MACE-MPA-0+D3(BJ) (machine-learned potential) gives Bi3AsSe6 in R3m a lowest ω_opt(Γ) (< 0 if imaginary) of 19.84 1/cm.
MACE-MPA-0 (machine-learned potential) gives La3YO8 in Cm (in the YLu3O8 lattice) a lowest ω_opt(Γ) (< 0 if imaginary) of 68.50 1/cm.
optB86b-vdW gives MnCoSe2 in P-4m2 (remark: doubtful) a lowest ω_opt(Γ) (< 0 if imaginary) of 118.8 1/cm.
r2SCAN+D3(BJ)-ATM predicts that Ca2ZrO4 in Pbam has a lowest ω_opt(Γ) (< 0 if imaginary) of 104.2 1/cm, a mean electronic dielectric constant ε∞ of 3.836 and a n∞ (orientational average) of 1.958.
r2SCAN+rVV10 predicts that Tl2Al2SeTe3 in P3m1 has a lowest ω_opt(Γ) (< 0 if imaginary) of 15.90 1/cm.
r2SCAN gives CdSiP2 in I-42d (at 0.5 GPa) a lowest ω_opt(Γ) (< 0 if imaginary) of 69.28 1/cm, an average lattice thermal conductivity at 300 K of 13.32 W/(m K), a κL (⊥ c, 300 K) of 13.71 W/(m K), a c-axis phonon thermal conductivity κph at T = 300 K of 12.55 W/(m K) and a Tr(κL)/3 at 300 K with zero isotopic mass variance of 13.74 W/(m K). In the lab, CdSiP2 (I-42d) at ambient pressure shows a thermal conductivity of 13.6 W/(m K) (295 K). In the lab, CdSiP2 (chalcopyrite, I-42d) at ambient pressure shows a thermal conductivity of 13.6 W/(m K) (single crystal).
MACE-MPA-0 (machine-learned potential) gives NbMoCo2 in Cmmm a lowest ω_opt(Γ) (< 0 if imaginary) of 54.58 1/cm.
PBEsol predicts that MgAg2SnSe4 in I-4 has a lowest ω_opt(Γ) (< 0 if imaginary) of 22.30 1/cm, an average lattice thermal conductivity at 300 K of 0.816 W/(m K), a c-axis phonon thermal conductivity κph at T = 300 K of 0.789 W/(m K) and a Tr(κL)/3 at 300 K with zero isotopic mass variance of 0.818 W/(m K).